DFT results

Compound & Symmetry & Case & Functional & Volume per atom [Å3/atom] & expt. \\
\hline
zinc diphosphide (ZnP2) & Pna21 & - & SevenNet-0 (machine-learned potential) & 20.2 & ZnP2 (P43212): volume 19.82 Å³/atom (diffraction) \\
Al5GaP5As & Cm & under biaxial strain of +1% in the (001) plane & DFT (PBEsol) & 21.1 & - \\
HRhO2 & Pmn21 & - & DFT (LDA) & 8.9 & - \\
GaAgMg2Te4 & I-42m & +1.5% uniaxial deformation along [001] & DFT (r2SCAN) & 32.4 & - \\
PbCuPtMg & F-43m & - & DFT (r2SCAN) & 17.7 & - \\
Ti3W6AlTa2 & Imm2 & - & HSEsol & 16.0 & - \\
CdAgCsTe2 & I-4m2 & - & DFT (r2SCAN) & 34.4 & - \\
YNbN2 & P63/mmc & +4.5% biaxial strain in the (0001) plane & hybrid DFT (HSE06) & 12.8 & - \\
marcasite iron(II) disulfide & - & under biaxial strain of +1.5% in the (001) plane & DFT (r2SCAN) & 13.8 & unstrained FeS2 (Pnnm): volume 13.61 Å³/atom (diffraction) \\
CuPd2Zn & Fm-3m & - & DFT (PBEsol) & 13.3 & - \\
Li6As2O6SeS & R3 & - & hybrid DFT (HSE06) & 14.7 & - \\
selenium (Se) & Cmme & - & r2SCAN+D3(BJ)-ATM & 30.0 & Se (P21/c): volume 28.47 Å³/atom (173 K, diffraction) \\